Computed values

GGA-PBEsol predicts that ScTiB4 in P6/mmm (superlattice with 2/2 periodicity) has a ρ(300 K) of 10.5 μΩ·cm.

GGA-PBEsol predicts that Ag5AuCu2 in I4/mmm has a ρ(300 K) of 3.0 μΩ·cm.

GGA-PBEsol predicts that BaLi2AlS4 in I222 (on the lattice of BaAg2AlS4) (remark: doubtful) has a ρ(300 K) of 322.2 μΩ·cm.

r2SCAN meta-GGA gives Zr2MoPd in P4/mmm (at the lattice parameters of Ta2MoPd) a ρ(300 K) of 20.4 μΩ·cm.

GGA-PBEsol gives Ti2HfNbC4 in P4mm a ρ(300 K) of 19.6 μΩ·cm.

r2SCAN meta-GGA gives RuCu4Al5 in P4/m a ρ(300 K) of 11.9 μΩ·cm.

GGA-PBEsol predicts that Pt2Cd in P-3m1 (at the lattice parameters of Pt2Ag) has a ρ(300 K) of 5.0 μΩ·cm.

r2SCAN meta-GGA gives Zr4C3N in Cmmm a ρ(300 K) of 15.0 μΩ·cm.

GGA-PBEsol gives Ta4InC2P in P-6m2 a ρ(300 K) of 23.4 μΩ·cm.

GGA-PBEsol gives RuCuP in F-43m a ρ(300 K) of 14.0 μΩ·cm.

r2SCAN meta-GGA gives Zr2AuCd in P4mm a ρ(300 K) of 21.5 μΩ·cm.

r2SCAN meta-GGA predicts that Pt7Sn in Fm-3m has a ρ(300 K) of 28.9 μΩ·cm.

r2SCAN meta-GGA predicts that Ti4BN3 in Pm-3m has a ρ(300 K) of 26.3 μΩ·cm.

GGA-PBEsol gives Ta4Mo3 in P6/mmm a ρ(300 K) of 45.5 μΩ·cm.

GGA-PBEsol gives HfCd in P4/nmm a ρ(300 K) of 20.8 μΩ·cm.

r2SCAN meta-GGA gives Ta3MoW4 in Cmmm a ρ(300 K) of 4.5 μΩ·cm.

r2SCAN meta-GGA predicts that Zr4HfRu in P4/mmm has a ρ(300 K) of 40.4 μΩ·cm.

r2SCAN meta-GGA gives Mg2ZrCu in I4/mmm a ρ(300 K) of 36.6 μΩ·cm.

r2SCAN meta-GGA gives Heusler YAu2In in Fm-3m a ρ(300 K) of 22.3 μΩ·cm.

r2SCAN meta-GGA predicts that SrCuZn2In in Imm2 (at the lattice parameters of SrAgZn2In) has a ρ(300 K) of 21.0 μΩ·cm.

r2SCAN meta-GGA predicts that HfTiSi in Ima2 has a ρ(300 K) of 25.8 μΩ·cm.

GGA-PBEsol gives AuPd in Pmmn a ρ(300 K) of 3.7 μΩ·cm. In experiments on AuPd (alloy, Fm-3m), the resistivity is 23.53 μΩ cm (293 K, recommended value from a critical evaluation of measurements).

r2SCAN meta-GGA gives YScB4 in P6/mmm a ρ(300 K) of 11.9 μΩ·cm.

r2SCAN meta-GGA predicts that Sc2NS in R-3m has a ρ(300 K) of 25.8 μΩ·cm.

GGA-PBEsol predicts that W2NbCN2 in Imm2 has a ρ(300 K) of 26.0 μΩ·cm.

r2SCAN meta-GGA predicts that W2NbB2 in P4/mbm has a ρ(300 K) of 29.5 μΩ·cm.

r2SCAN meta-GGA gives TaIr in Pnma a ρ(300 K) of 52.7 μΩ·cm.

GGA-PBEsol gives MgCaRh2Ge2 in P4mm a ρ(300 K) of 37.6 μΩ·cm.

GGA-PBEsol predicts that Mo2Al in Cmcm has a ρ(300 K) of 18.8 μΩ·cm.

GGA-PBEsol predicts that TiMoPtCu in Pmmm has a ρ(300 K) of 17.2 μΩ·cm.

r2SCAN meta-GGA gives CoAuSn2 in P-3m1 a ρ(300 K) of 11.3 μΩ·cm.

GGA-PBEsol gives Ba2SrNa in Cmm2 (at the lattice parameters of Ba2SrCa) a ρ(300 K) of 56.7 μΩ·cm.